DFT results

When a neutral thallium-on-cesium antisite (TlCs) in cubic Cl6Cs2MnTl (Fm-3m, #225) (40-atom simulation cell) is calculated with PBEsol+DMFT, the largest persistent d-electron local moment in the paramagnet is 4.472 Bohr magnetons and the maximum equal-time d-shell moment is 4.540 Bohr magnetons.
We ran rVV10 on a substitutional iridium impurity at the gallium site (IrGa) (site 2 of 2) in 3R-gallium monoselenide (site fraction 1/14) and found that its total magnetization of the cell is 2 Bohr magnetons and its maximum local spin moment is 0.842 Bohr magnetons.
We ran HSE on Pt substituting for Rh in ScRhSi3 (Cmmm) (10% Pt) and found that its DOS within ~0.4 eV of EF is 0.299 states/eV per atom.
When Ru5PdGa5Pb (P1) (far pair) is calculated with HSE, the DOS within ~0.4 eV of EF is 0.275 states/eV per atom.
When cubic Li8O3S (Pm-3m, #221) is calculated with GGA-PBEsol, the orientationally averaged electronic relative permittivity εr,∞ is 3.353, the directionally averaged long-wavelength refractive index is 1.831 and the optical birefringence (extraordinary minus ordinary) is 0.000.
When tetragonal AsB5N2P2 (I-4m2, #119) is calculated with r²SCAN, the calculated max. energy gap near EF is 0.480 eV and the calculated E_gap (HOMO-LUMO) is 0.480 eV.
We ran HSE on the (0 1 0) surface plane of alpha-PbO2-type magnesium difluoride (5.6 Å thin film) and found that its surface energy σ is 0.73 J/m^2.
We ran GGA-PBEsol on a substitutional niobium impurity at the zirconium site (NbZr) in rhombohedral Mg3Zr2 (R-3m, #166) (site fraction 1/14) and found that its DOS within ~0.4 eV of EF is 0.818 states/eV per atom.
When rhombohedral Cd3Mg2STe4 (R3m, #160) is calculated with r²SCAN, the hole eff. mass (directional harmonic avg.) is 0.339 m0.
When Zr substituting for Ba (14-fold site) in Ba2Mg3Si4 (P-1) (1 in 8) is calculated with PET-MAD-S 1.6 (machine-learned potential), the ΔE_sub is 2.13 eV.
When the (0 1 0) surface plane of monoclinic Cd2IP3 (C2/c, #15) (9.3 Å thin film) is calculated with HSEsol (remark: doubtful: it includes the strain energy of another functional's geometry), the surface energy σ is 0.81 J/m^2.
We ran HSE on the (10-10) surface plane of hexagonal AlAs2Hf6 (P-62m, #189) (18.8 Å thin film) and found that its calculated band gap is 0.00 eV.
We ran r²SCAN on the (10-10) surface plane of hexagonal Au5Y3 (P-62m, #189) (18.9 Å thin film) and found that its work function is 3.44 eV.
When a substitutional phosphorus impurity at the sulfur site (PS) in triclinic AgSO4 (silver(II) sulphate) (P-1, #2) (site fraction 1/6) is calculated with GGA-PBEsol, the DOS within ~0.4 eV of EF is 0.300 states/eV per atom.
We ran r²SCAN on Y2ScH3I6 (Cm) (remark: doubtful) and found that its electron band mass is 1.73 m0.
We ran LDA on Cu3Au-type CrPt3 and found that its volume is 14.1 Å³/atom. In the lab, it shows a volume of 14.52 Å³/atom (diffraction).
We ran r²SCAN+rVV10 on a free-standing 2D crystal of tetragonal SiTaTe (P4/nmm, #129) (thickness of 2 layers) and found that its work function is 4.31 eV.
When monoclinic Cd2Mg3S3Se3Zn (Cm, #8) is calculated with PET-OMAD-S (machine-learned potential), the bulk modulus B0 is 54 GPa.
We ran HSE on a substitutional bismuth impurity at the silicon site (BiSi) in tetragonal ZrSiO4 (zirconium(IV) silicate) (I41/amd, #141) (site fraction 1/8) and found that its calculated max. energy gap near EF is 2.558 eV, its calculated E_gap (HOMO-LUMO) is 1.567 eV, its total magnetization of the cell is 1 Bohr magnetons and its maximum local spin moment is 0.175 Bohr magnetons. When undoped ZrSiO4 (body-centred tetragonal, I41/amd) is measured, the band gap is 6.5 eV (approximate experimental value).
We ran GGA-PBEsol on the (1 1 0) surface plane of orthorhombic CoHfNiZr (Amm2, #38) (6.3 Å thin film) and found that its surface energy σ is 2.03 J/m^2.
We ran r²SCAN+rVV10 on the (1 1 0) surface plane of tetragonal Al4CoCu3 (P4/mmm, #123) (8.2 Å thin film) and found that its magnetic moment is 0.09 Bohr magnetons per atom.
When the (0 1 0) surface plane of orthorhombic Cs2SiZn (Cmcm, #63) (19.4 Å thin film) is calculated with HSE12s, the work function is 2.07 eV.
We ran HSE on a substitutional manganese impurity at the cobalt site (MnCo) (site 1 of 2) in cubic CoMg (Fd-3m, #227) (site fraction 1/12) (remark: doubtful: the cell isn't fully relaxed) and found that its ΔE_sub is -0.15 eV.
When a neutral W vacancy (next to 1 Ga and 9 Si) in W2GaSi3 (P4mm) (24-atom cell) is calculated with r²SCAN, the mean outward relaxation of the nearest neighbours around the defect is -0.006 Å and the maximum displacement of a host atom from its unrelaxed position is 0.079 Å.
When a neutral Zr vacancy in Sc2ZrS3 (P63/mmc) (36-atom cell) is calculated with r²SCAN, the mean outward relaxation of the nearest neighbours around the defect is 0.013 Å and the maximum displacement of a host atom from its unrelaxed position is 0.151 Å.
When the (0 0 1) surface plane of tetragonal Hf2Sn (I4/mmm, #139) (14.4 Å thin film) is calculated with rev-vdW-DF2, the calculated band gap is 0.00 eV.
When the (001) surface of Fe2GeO5 (Cmcm) (14.2 Å film) is calculated with GGA-PBEsol, the work function is 5.88 eV.
We ran GGA-PBEsol on tetragonal MoNi2Pt (I-4m2, #119) and found that its Debye temperature from elastic constants is 407.9 K.
We ran rev-vdW-DF2 on a free-standing 2D crystal of orthorhombic VOF2 (vanadium(IV) oxyfluoride) (Imm2, #44) (thickness of 2 layers) and found that its cleavage energy is 0.24 J/m^2.
When monoclinic Hg3SeTe4Zn2 (C2, #5) is calculated with GGA-PBEsol, the mixing enthalpy with respect to I-4 Zn5SeTe4 and I-4 Hg5SeTe4 is 4.665 meV/atom.
We ran GGA-PBEsol on Li substituting for Cu in delafossite ScCuO2 (R-3m) (1 in 7) and found that its calculated max. energy gap near EF is 2.340 eV and its calculated E_gap (HOMO-LUMO) is 2.340 eV. Measurements on undoped ScCuO2 (3-layer polytype, R-3m) find an optical gap of 3.88 eV (powder, UV-vis absorption spectra).
We ran optB88-vdW on a substitutional bismuth impurity at the selenium site (BiSe) (next to 3 Cu and 1 Ge) in orthorhombic copper germanium selenide (site fraction 1/15) (remark: doubtful: it includes the strain energy of another functional's geometry) and found that its ΔE_sub is 1.44 eV.